- Be (P63/mmc), +0.8% biaxial strain in the (0001) plane: AM05 volume per atom 7.9 Å³ per atom [experiment: unstrained Be (P63/mmc): volume = 8.11 Å³/atom (diffraction)]
- Zn2NCl (P3m1): GGA-PBE (remark: doubtful: it includes the strain energy of another functional's geometry) E_form -0.27 eV atom⁻¹
- Mg4As2O9 (P-3, #147), P-3 order with 25% unlike pairs: r²SCAN (remark: doubtful: it includes the strain energy of another functional's geometry) E_form -1.88 eV atom⁻¹
- InAlO3 (Cc, #9), +1.5% uniaxial strain along [010]: GGA-PBE strain energy 0.862 meV atom⁻¹, tension-positive uniaxial stress 1.294 GPa
- Ni: DFT-LDA electronic DOS in a window of about ±0.2 eV centered on the Fermi energy 1.616 states/eV per atom, avg. Fermi velocity vF 2.914 10⁵ m/s, DOS spin polarization near EF -78.54 %, G_VRH 113.9 GPa, isotropic Young's modulus in the Voigt–Reuss–Hill (VRH) scheme 297.3 GPa, elastic stiffness constant C11 348.1 GPa [experiment: shear modulus = 76 GPa (electroformed), Young's modulus = 207 GPa (fcc, average), C11 = 250.8 GPa (fcc, single crystal, 300 K)]
- ScTeCl, two-dimensional crystal, on the lattice of GaTeCl: r²SCAN mean nearest-neighbour (NN) spacing 2.441 Å, out-of-plane distance between the outermost atoms 6.455 Å
- Sr2ScNbO6 (Amm2): GGA-PBE electron band mass 0.94 mₑ
- IrAl (Pm-3m, #221), on the lattice of NiAl: rev-vdW-DF2 electronic DOS in a window of about ±0.2 eV centered on the Fermi energy 0.191 states/eV per atom, avg. Fermi velocity vF 5.608 10⁵ m/s, G_VRH 163.9 GPa, isotropic Young's modulus in the Voigt–Reuss–Hill (VRH) scheme 434.7 GPa, elastic stiffness constant C11 568.7 GPa, elastic stiffness constant C12 340.9 GPa
- Li3Ru3PdO8 (R-3m), on the lattice of Li3Fe3PdO8: r²SCAN DOS spin polarization near EF -87.85 %, maximum site-projected spin moment 0.900 μ_B
- FeAu2Ni (P4/mmm, #123): EAM (force field) (remark: not the ground state) lowest optical-branch frequency at the BZ center (negative for an imaginary mode) 86.73 cm⁻¹
- CuO, two-dimensional crystal, on the lattice of SnO: GGA-PBE electronic DOS in a window of about ±0.2 eV centered on the Fermi energy 0.417 states/eV per atom
- MnFePd3Ni3 (P4mm, #99): GGA-PBEsol E_form -0.11 eV atom⁻¹
- HfNCl (R-3m), +0.5% biaxial strain in the (0001) plane: optB88-vdW strain energy 0.668 meV atom⁻¹, average in-plane stress (σxx + σyy)/2 (tensile > 0) 1.250 GPa
- WPCl, two-dimensional crystal: r²SCAN (remark: doubtful) E_vac − E_CBM 5.57 eV
- ordered Sc0.6Al0.4N (Immm, #71), +1.5% shear strain between [100] and [001]: DFT-LDA hole conductivity effective mass (directional harmonic mean) 0.411 mₑ, strain energy 0.900 meV atom⁻¹, shear stress 1.966 GPa
- thortveitite-type Cd2As2O7 (C2/m), +1.5% biaxial strain in the (001) plane, other dimensions held: HSE06@PBE calculated energy band gap 3.12 eV